First-principles data

1. SiGe (Pmma): LDA (remark: without LO-TO splitting) highest optical phonon frequency at Γ 483 1/cm [lab value: Si0.5Ge0.5 (diamond-type random alloy, Fd-3m): highest zone-centre phonon 490 cm⁻¹ (film, 300 K, Raman scattering)]
2. Cu2HgSiSe4 (I-4): PET-MAD-S 1.6 (machine-learned potential) (remark: without LO-TO splitting) highest optical phonon frequency at Γ 364 1/cm
3. MnFe2PdNi12 (R-3m): PET-OMat-S (machine-learned potential) (remark: without LO-TO splitting) highest optical phonon frequency at Γ 299 1/cm
4. rock-salt potassium hydride: PBE (remark: without LO-TO splitting) highest optical phonon frequency at Γ 436 1/cm
5. ZrPCl (P3m1), ε_biax = -1.2% in the (0001) plane: LDA (remark: without LO-TO splitting) highest optical phonon frequency at Γ 370 1/cm
6. LiAg2Al (P4/mmm), +1.5% biaxial strain in the (001) plane, other dimensions held: PBE (remark: without LO-TO splitting) highest optical phonon frequency at Γ 341 1/cm
7. In2PAs (P-4m2), ε_biax = +0.8% in the (110) plane: GFN1-xTB (tight binding) (remark: without LO-TO splitting) highest optical phonon frequency at Γ 325 1/cm
8. SrAu2 (P6/mmm): r2SCAN (remark: without LO-TO splitting) highest optical phonon frequency at Γ 121 1/cm
9. WMo3N4 (P-3m1): PET-OMat-S (machine-learned potential) (remark: without LO-TO splitting) highest optical phonon frequency at Γ 592 1/cm
10. titanium disulfide, ultrathin sheet, in the unit cell of TiSe2: PET-OMat-S (machine-learned potential) (remark: without LO-TO splitting) highest optical phonon frequency at Γ 341 1/cm
11. TiZn (Pm-3m), in the unit cell of TiFe: PBEsol (remark: without LO-TO splitting) highest optical phonon frequency at Γ 315 1/cm
12. MoHfP2 (P-3m1): MACE-MPA-0 (machine-learned potential) (remark: without LO-TO splitting) highest optical phonon frequency at Γ 381 1/cm